DFT results

crystal & space group & case & functional & remark & highest optical phonon frequency at Γ [1/cm] & observed \\
\hline
half-Heusler HfNiSi & - & under an applied pressure of 4 GPa & r2SCAN & without LO-TO splitting & 321 & - \\
orthorhombic iron disulfide & - & +1.6% [001] uniaxial strain & LDA & without LO-TO splitting & 491 & unstrained FeS2 (Pnnm): highest zone-centre phonon 455 cm⁻¹ (Raman scattering) \\
fluorite-type tin dioxide & - & - & PBEsol & without LO-TO splitting & 517 & SnO2 (rutile (cassiterite), P42/mnm): highest zone-centre phonon 773 cm⁻¹ (Raman) \\
niobium phosphide & I4$_{1}$md, tetragonal & +1.6% (001) biaxial strain & PET-OMAD-S (machine-learned potential) & without LO-TO splitting & 359 & unstrained NbP (non-centrosymmetric body-centred tetragonal (NbAs type), I41md): highest zone-centre phonon 389.2 cm⁻¹ (single crystal, 300 K, polarized micro-Raman) \\
WMoTe$_{4}$ & P-6m2, hexagonal & - & rev-vdW-DF2 & without LO-TO splitting & 283 & - \\
orthorhombic iron diselenide & - & +1.5% [001] uniaxial strain & MACE-MPA-0 (machine-learned potential) & without LO-TO splitting & 237 & - \\
PdNi & C2/m & - & MEAM (force field) & without LO-TO splitting & 245 & - \\
MgCuO₂ & #187 & - & SevenNet-0 (machine-learned potential) & without LO-TO splitting & 507 & - \\
TiRu$_{3}$O$_{8}$ & C2/m, monoclinic & - & GFN1-xTB (tight binding) & without LO-TO splitting & 533 & - \\
sellaite (magnesium fluoride) & - & +3% (001) biaxial strain & PBE & without LO-TO splitting & 458 & unstrained MgF2 (rutile, P42/mnm): highest zone-centre phonon 511.2 cm⁻¹ (single crystal, 300 K, Raman spectroscopy) \\
C11b Cr$_{2}$Al & I4/mmm, tetragonal & +1% [110] uniaxial strain & PBEsol & without LO-TO splitting & 397 & - \\
Ta$_{4}$GeC$_{3}$ & P-43m, cubic & +1% [001] uniaxial strain & LDA & without LO-TO splitting & 698 & - \\
indium oxybromide & Pmmn, orthorhombic & +3% [010] uniaxial strain & vdW-DF-cx & without LO-TO splitting & 558 & - \\
Cu$_{2}$InScO$_{4}$ & P2/m, monoclinic & - & MACE-MPA-0 (machine-learned potential) & without LO-TO splitting & 620 & - \\
dolomite-type SrB2SnO6 & R-3 & +1% biaxial strain in the (0001) plane & PBE & without LO-TO splitting & 1181 & - \\
Sr$_{2}$HfSnO$_{6}$ & Fm-3m, cubic & - & PBEsol & without LO-TO splitting & 838 & - \\
β-tin silicon & - & -1.2% [110] uniaxial strain & r2SCAN & without LO-TO splitting & 337 & unstrained Si (diamond cubic, Fd-3m): highest zone-centre phonon 520 cm⁻¹ (single crystal, micro-Raman) \\
rhombohedral LaGaO3 & R-3c & on the lattice of GdGaO3 & PBE & without LO-TO splitting & 708 & - \\
Pb$_{2}$SnTiO$_{6}$ & P4/mmm, tetragonal & - & SevenNet-0 (machine-learned potential) & without LO-TO splitting & 715 & - \\
VMoSi2 & Pmmm & - & PET-MAD-S 1.6 (machine-learned potential) & without LO-TO splitting & 412 & - \\
titanium dioxide & C222$_{1}$, orthorhombic & - & LDA & without LO-TO splitting & 1037 & TiO2 (rutile, P42/mnm): highest zone-centre phonon 826 cm⁻¹ (single crystal, B2g mode) \\
AgCu$_{2}$Al & Cmmm, orthorhombic & - & PBE & without LO-TO splitting & 258 & - \\
GeSc$_{4}$Te$_{7}$ & P-3m1, trigonal & - & LDA & without LO-TO splitting & 256 & - \\
TaWN2 & Pmm2 & +1% biaxial strain in the (010) plane, other dimensions held & MACE-MPA-0 (machine-learned potential) & without LO-TO splitting & 491 & - \\
As2Te2S & R3m & - & PBE+D3(BJ) & without LO-TO splitting & 230 & - \\
SrMgBr$_{4}$ & R-3m, rhombohedral & - & PBE & without LO-TO splitting & 252 & - \\
iron palladium & R-3m, rhombohedral & - & SevenNet-0 (machine-learned potential) & without LO-TO splitting & 240 & - \\
1H-CaAlSi & P-6m2 & +1.5% biaxial strain in the (0001) plane, other dimensions held & MACE-MPA-0 (machine-learned potential) & without LO-TO splitting & 399 & - \\
LuGaAl2O6 & Cm & - & MACE-MPA-0 (machine-learned potential) & without LO-TO splitting & 776 & - \\
GeSi$_{3}$O$_{8}$ & Pmmm, orthorhombic & - & PBEsol & without LO-TO splitting & 913 & - \\
TaSbS$_{5}$ & I4mm, tetragonal & - & SevenNet-l3i5 (machine-learned potential) & without LO-TO splitting & 499 & - \\
Heusler YAu2In & Fm-3m & - & AM05 & without LO-TO splitting & 152 & - \\